tetragonal Cd1 P1 Sb1 Zn2 (space group P4mm) / PET-OMat-S (machine-learned potential) (remark: without LO-TO splitting) / highest phonon wavenumber at q = 0 (without LO–TO splitting) 209 cm⁻¹
Cs2FeCdC6N6 (space group Fm-3m) / DFT (PBE) / atomic volume 19.8 Å3/atom
trigonal ordered Hf0.2Ti0.8Se2 (space group P-3m1), (0001) biaxial strain, ε = -1.6% / PBE+D3(BJ) / atomic volume 20.7 Å3/atom
trigonal ordered In0.125Ga0.875P (space group P3m1) / DFT-LDA / ΔHf -0.37 eV atom⁻¹
zinc-blende GaN (space group F-43m), +2.25% uniaxial strain along [111] / GW (G₀W₀@LDA) / theoretical bandgap 2.56 eV; vs experimental value: unstrained GaN (cubic, F-43m): band gap = 3.3 eV
Ni2CuSn (space group F-43m), at 8 GPa / SCAN / atomic volume 12.3 Å3/atom; vs experimental value: Ni2CuSn (Fm-3m) at ambient pressure: volume = 13.05 Å³/atom (diffraction)
monoclinic O6 Si2 Sn1 (space group C2) / DFT (PBE) / atomic volume 14.9 Å3/atom
rhombohedral Br2 La1 P2 Ta1 (space group R-3m) / rev-vdW-DF2 (remark: doubtful: it relaxed to a cell whose proportions differ from the given one's by over 8%) / atomic volume 23.8 Å3/atom